Calculated properties

With PBE0@PBE, we obtain for B1 MgO a calculated smallest direct gap of 7.315 eV. Experiment gives MgO (Fm-3m) a band gap of 7.5 eV (rocksalt, approximate value).

Calculations on the (11-20) surface of wurtzite CdS (P63mc) (6.3 Å film) with HSE06@PBE yield a calculated smallest direct gap of 2.867 eV. Measurements on bulk CdS (P63mc) find a band gap of 2.42 eV (bulk).

Calculations on a (110)-oriented zinc-blende GaSb surface (F4̄3m, cubic) (13.2 Å film) with GGA-PBE yield a calculated smallest direct gap of 0.563 eV. In experiments on bulk GaSb (cubic, F-43m), the band gap is 0.72 eV (300 K).

With HSE06@PBE, we obtain for a (100)-oriented Pb₃CdTe₄ surface (C2/m, monoclinic) (7.3 Å film) a calculated smallest direct gap of 1.108 eV.

With HSE06@PBE, we obtain for GaS (P6̄m2, hexagonal) a calculated smallest direct gap of 2.505 eV. In the lab, GaS (P63/mmc) shows a smallest direct gap of 2.83 eV (single crystal, 298 K, peak position, possibly excitonic, reflection peak).

With PBE0@PBE, we obtain for a (010)-oriented Ge₅SSeTe₃ surface (Cm, monoclinic) (6.2 Å film) a calculated smallest direct gap of 1.767 eV.

Calculations on HfMoO₅ (Cm, monoclinic) with HSE06@PBE (remark: doubtful: the cells may differ in a second way, such as a distortion that only some of them made, so their differences needn't come from the stated change) yield a calculated smallest direct gap of 2.495 eV.

Calculations on a nanosheet of SnSSe (P3̄m1, trigonal) (2 layers) with PBE0@PBE yield a calculated smallest direct gap of 2.650 eV.

Calculations on a (110)-oriented GeSiO₄ surface (I4₁md, tetragonal) (4.3 Å film) with PBE0@PBE yield a calculated smallest direct gap of 5.789 eV.

Calculations on Ge₂Sc₂Se₅ (P3̄m1, trigonal) with HSE yield a calculated smallest direct gap of 1.168 eV.

Calculations on rutile TiO2 (P42/mnm) with GGA-PBEsol yield a calculated smallest direct gap of 1.922 eV. In the lab, TiO2 (P42/mnm) shows a smallest direct gap of 3.2 eV (rutile).

Calculations on a (112̄0)-oriented Al₂AsSb surface (R3m, rhombohedral) (4.2 Å film) with PBEsol+D3(BJ) yield a calculated smallest direct gap of 1.780 eV.

With HSE, we obtain for a (001)-oriented rock-salt CaTe surface (Fm3̄m, cubic) (12.6 Å film) a calculated smallest direct gap of 2.522 eV.

Calculations on KNaH₂ (P4/mmm, tetragonal) with HSE yield a calculated smallest direct gap of 3.723 eV.

Calculations on a sheet of BiSbI6 (P312) (2 layers) with HSE06@PBE yield a calculated smallest direct gap of 2.792 eV.

With HSE06@PBE, we obtain for LuTaO₄ (P2/c, monoclinic) a calculated smallest direct gap of 6.460 eV.

Calculations on the (11-20) surface of B2AsSb (R3m) (8.9 Å film) with HSE06@PBE yield a calculated smallest direct gap of 1.237 eV.

Calculations on a (100)-oriented orthorhombic ZnGeN₂ surface (10.9 Å film) with HSE06@PBE yield a calculated smallest direct gap of 2.314 eV. As measured, bulk ZnGeN2 (Pna21) has a band gap of 3.2 eV (powder, diffuse reflectance at room temperature).

With SCAN, we obtain for the (11-20) surface of MgCdSe2 (P3m1) (8.6 Å film) a calculated smallest direct gap of 2.442 eV.

Calculations on a nanosheet of 1T-HfSe₂ (P3̄m1, trigonal) (2 layers) with HSE06@PBE yield a calculated smallest direct gap of 2.369 eV. In the lab, bulk HfSe2 (1T, P-3m1) shows a smallest direct gap of 2.02 eV (reflectivity).

With GGA-PBEsol, we obtain for the (001) surface of α-NaVO3 (C2/c) (8.3 Å film) a calculated smallest direct gap of 2.978 eV. Experiment gives bulk NaVO3 (C2/c) a band gap of 3.1 eV (powder, 295 K, diffuse reflectance).

With DFT-LDA, we obtain for a sheet of GeSb2Se2Te2 (R3m) (1 layer) a calculated smallest direct gap of 0.748 eV.

Calculations on a sheet of WMoO6 (Amm2) (2 layers) with HSE (remark: doubtful: the gap is so narrow that the bands may be crossed or inverted) yield a calculated smallest direct gap of 0.915 eV.

Calculations on a (010)-oriented SnSi₂Ge₃ surface (Imm2, orthorhombic) (12.1 Å film, hydrogen-capped) with PBE0@PBE yield a calculated smallest direct gap of 1.875 eV.

Calculations on the (110) surface of SrH2 (Fm-3m) (8.3 Å film) with PBE+SOC yield a calculated smallest direct gap of 1.711 eV.

With HSE06+D3(BJ), we obtain for a (0001)-oriented epsilon-In₂S₃ surface (8.8 Å film) a calculated smallest direct gap of 2.776 eV. In the lab, bulk In2S3 (β, I41/amd) shows a smallest direct gap of 2.03 eV (300 K, optical).

With r²SCAN, we obtain for the (110) surface of cubic SrF2 (Fm-3m) (8.2 Å film) a calculated smallest direct gap of 6.372 eV.

Calculations on the (100) facet of stishovite (SiO₂) (P4₂/mnm, tetragonal) (14.7 Å film) with GGA-PBEsol yield a calculated smallest direct gap of 4.561 eV. In experiments on bulk SiO2 (P42/mnm), the optical gap is 8.75 eV (single crystal, 290 K, optical absorption threshold).

Calculations on a (110) slab of ZnTe (about 9 Å thick) with HSE06@PBE yield a calculated smallest direct gap of 2.526 eV.

Calculations on SnO₂ (P3₁21, trigonal) with GGA-PBEsol yield a calculated smallest direct gap of 1.735 eV. Experiment gives SnO2 (rutile, P42/mnm) a band gap of 3.8 eV (powder, UV-vis-NIR diffuse reflectance).

Calculations on Bi2Sb2Se3Te3 (Pm) with HSE06@PBE yield a calculated smallest direct gap of 0.240 eV.

Calculations on a (100) film of GaAl2As3 (about 10 Å thick ({110} on the underlying cubic axes), with Sb for the outermost As) with HSE06@PBE (remark: doubtful) yield a calculated smallest direct gap of 1.680 eV.